First-principles data

Crystal, Space group, System, Functional, Remark, Result, experiment
zinc blende HfC, -, -, PBEsol, -, calculated E_gap 0.21 eV, -
h-BN-type MgO, -, -, rigid-ion Morse (force field), -, volume per atom 11.3 Å^3/atom, "MgO (Fm-3m): volume = 9.35 Å³/atom (300 K, diffraction)"
A15 Nb3Sn, Pm-3n, -, PBE, -, N(E) within ~0.2 eV of EF 1.449 states/eV per atom, -
HfTi3O8, C222, +2.25% uniaxial strain along [100], PBEsol, -, volume per atom 12.0 Å^3/atom, -
FeLuB3P, Pbam, -, PBE, -, "calculated lowest unoccupied minus highest occupied band energy on the Brillouin-zone sampling grid (can exceed the band gap, 0 if smaller than 0.1 eV) 0.00 eV", -
In2GaSb3, Cm, -, PBEsol, -, volume per atom 32.5 Å^3/atom, -
SnTiPb2O6, I4mm, (001) in-plane biaxial strain of -0.8%, r²SCAN, -, "hole conductivity effective mass (directional harmonic mean) 0.628 m0; E_strained − E_unstrained 1.538 meV atom⁻¹; average in-plane normal stress (+ tensile, − compressive) -2.119 GPa", -
CdBiO2Cl, P21/m, +1% uniaxial strain along [001], PBE+D3(BJ), -, distance from chlorine to the furthest atom in its first coordination sphere 2.538 Å; mean transverse normal strain -0.392 %, -
K2TeBrF6, Fm-3m, -, LDA, -, volume per atom 21.3 Å^3/atom, -
Mo3WO12, Pm, "ε_[100] = +0.75%, uniaxial", HSE06@PBE, -, calculated min. direct gap 4.095 eV, -
Mg3PAs, Pmm2, (001) in-plane biaxial strain of +1%, PBEsol, -, lattice parameter a 4.274 Å; lattice parameter b 4.377 Å; c-axis lattice parameter 6.164 Å; mass density 2.575 g/cm3; average nearest-neighbor distance 2.619 Å; minimum first-shell coordination distance d_min of P 2.594 Å, -
cubic Sr2NiWO6, Fm-3m, -, LDA, "doubtful: the run may have ended in a false, metastable or unconverged electronic or spin state", largest on-site spin moment 0.000 μ_B, "Sr2NiWO6 (tetragonal B-site ordered double perovskite, I4/m): ordered moment = 1.9 μB (for Ni, 1.5 K, neutron powder diffraction)"